[DFT-PBEsol] CuO4Zn3 in Imm2: volume per atom = 11.2 A^3/atom
[DFT (LDA)] CrGa4 in Im-3m: volume per atom = 17.0 A^3/atom
[GFN1-xTB (tight binding)] Mo3S4Se4W in Pm (remark: doubtful: it relaxed to a cell whose proportions differ from the given one's by over 8%): volume per atom = 18.6 A^3/atom
[PET-OMAD-S (machine-learned potential)] HfN2Zr in P4/mmm, +1% (100) biaxial strain: volume per atom = 11.7 A^3/atom
[DFT-PBE] Fe2LaSmSn4 in Cmcm: volume per atom = 23.8 A^3/atom
[DFT-PBEsol] molybdenum mononitride in P63/mmc, -1.6% (0001) biaxial strain: volume per atom = 9.6 A^3/atom; vs lab value: unstrained MoN (P63mc): volume = 10.01 Å³/atom (diffraction)
[DFT-PBEsol] lithium indate in R-3m, uniaxially strained by +0.75% along [0001]: volume per atom = 10.9 A^3/atom
[DFT-PBEsol] NbNiSi in F-43m: volume per atom = 14.8 A^3/atom
[MACE-MPA-0 (machine-learned potential)] Mn2Ni2N in Cmmm, at 3 GPa: volume per atom = 10.8 A^3/atom
[optB88-vdW] Nb4OP2 in P-6m2, at 4 GPa: volume per atom = 15.7 A^3/atom
[DFT-PBEsol] CsRbGe2Cl6 in Pm: volume per atom = 31.2 A^3/atom
[DFT-PBE] GeSi2 in C2/m, uniaxially strained by +3% along [100]: volume per atom = 21.9 A^3/atom
[LAK] PbSnSSe in P4/mmm: volume per atom = 28.8 A^3/atom
[PET-OMAD-S (machine-learned potential)] Al2NbRu4Ti in P4/mmm, -1% (001) biaxial strain: volume per atom = 13.8 A^3/atom
[rSCAN] Al2GaP3 in I-4m2, -2% (100) biaxial strain: volume per atom = 19.9 A^3/atom
[DFT-PBEsol] Au5Ba in P6/mmm: volume per atom = 21.5 A^3/atom; vs lab value: volume = 21.23 Å³/atom (diffraction)